Compound & Space group & System & Functional & Remark & Calculated band gap [eV] & lab value \\
\hline
LiPa$_{2}$Ru$_{4}$Sn & P4/mmm & - & r2SCAN & - & 0.00 & - \\
AuSi2P3 & Cmc21 & start: r²SCAN & GW (G0W0@r2SCAN) & - & 1.44 & - \\
(NF$_{3}$)(CF$_{4}$) & Pc & - & HSE06 & - & 9.26 & - \\
AgCuHgZnI6 & C2 & - & DD-r2SCANH with spin-orbit coupling & - & 2.39 & - \\
KLu$_{2}$CuO$_{4}$ & P-3m1 & - & HSE06 & - & 3.98 & - \\
Bi$_{2}$CdI$_{2}$ & R-3m & - & r2SCAN+D4 & - & 0.35 & - \\
ZnGa$_{2}$Te$_{2}$Se$_{2}$ & C2 & - & HSE06 & - & 1.72 & - \\
GdBO$_{3}$ (gadolinium borate) & R-3c & - & HSE06 & - & 6.70 & - \\
PtSiS & Pbca & - & HSE06 & - & 1.84 & - \\
AlCrP2O2N4 & Pmc21 & - & HSE06 & - & 3.79 & - \\
NaCaTiV$_{3}$Co$_{4}$Sb$_{6}$ & Pm & - & HSE06 & - & 0.00 & - \\
Ba$_{2}$Hg(BO$_{3}$)$_{2}$ & Pbcn & - & r2SCAN0 & - & 5.13 & - \\
GaAl2N3 & P63mc & - & HSE06 & - & 4.59 & GaAl2N3 (alloy, P63mc): band gap 4.87 eV (film, optical transmittance and reflectance) \\
MgGe$_{2}$P$_{2}$Cl$_{2}$ & R-3m & - & r2SCAN+rVV10 & - & 1.31 & - \\
BaCa$_{2}$MgCd$_{5}$AsP$_{5}$ & P3m1 & - & HSE06 & - & 1.46 & - \\
LiBe$_{2}$AlS$_{4}$ & Pc & - & evGW0 & - & 5.89 & - \\
KTi3Te6 & P-31m, no. 162 & - & r2SCAN+rVV10 & - & 0.00 & - \\
Mg$_{2}$HgCdS$_{4}$ & P-42m & - & r2SCAN & - & 1.96 & - \\
KMoOCl$_{2}$F$_{3}$ & P-1 & - & HSE06 & - & 3.10 & - \\
Nb7In & Im-3m & - & r2SCAN+rVV10 & - & 0.00 & - \\
SiC (silicon carbide) & Pbca & - & r2SCAN & - & 2.77 & SiC (6H, P63mc): band gap 3.02 eV \\
RuBeGe & I4mm & - & HSE06 & - & 0.32 & - \\
TlSbTe$_{2}$ (thallium antimony telluride) & P2$_{1}$/c & - & HSE06 & - & 0.54 & - \\
BaIn$_{2}$As$_{2}$ & P6$_{3}$/mmc & - & HSE06+D3 & - & 0.29 & - \\
IrPSe & P213 & - & HSE06 & - & 2.24 & - \\
Mg$_{5}$Ge$_{4}$Te$_{9}$ & P-3m1 & - & HSEsol & - & 0.59 & - \\
ZnAs$_{2}$ (zinc diarsenide) & Pna2$_{1}$ & - & HSE06 & - & 1.67 & ZnAs2 (P21/c): band gap 0.98 eV (300 K, exciton line in transmission plus binding energy) \\
SrHfO$_{3}$ (strontium hafnate) & R-3c & - & r2SCAN & - & 4.72 & SrHfO3 (cubic perovskite, Pm-3m): band gap 6.1 eV \\
Sm3VO7 & P21/c & - & HSE06 & 4f levels left out & 3.63 & - \\
Zn$_{2}$BiSb$_{3}$ & P2$_{1}$/c & - & HSE06 & - & 0.55 & - \\
K$_{2}$BaPdV$_{2}$O$_{8}$ & P-1 & - & r2SCAN+rVV10 & - & 1.90 & - \\
ScTeBr & Pmmn & - & HSE06 & - & 1.19 & - \\